{"formula": "NaCl-type HfC", "xc": "DFT (r2SCAN)", "Poisson's ratio νH in the Hill approximation": 0.189, "longitudinal sound speed in the polycrystalline material [km s⁻¹]": 6.388, "aggregate shear-wave velocity VS [km s⁻¹]": 3.958, "elastic Debye temperature θD [K]": 560.8, "expt.": "Poisson's ratio = 0.16, Debye temperature = 553 K (from elastic constants, per gram-atom of alloy)"}
{"formula": "HfZrO4", "sg": "Pc", "case": "+1.5% (001) biaxial strain", "xc": "DFT-PBE", "remark": "doubtful", "orientationally averaged effective hole mass (harmonic average) [mₑ]": 2.342}
{"formula": "Cd3Zn5S8", "sg": "P3m1", "case": "+3% uniaxial strain along [1-100]", "xc": "HSEsol", "computed min. direct gap [eV]": 2.175}
{"formula": "rutile HfO2", "xc": "revPBE", "computed band gap [eV]": 3.84, "expt.": "HfO2 (monoclinic, P21/c): band gap = 5.7 eV"}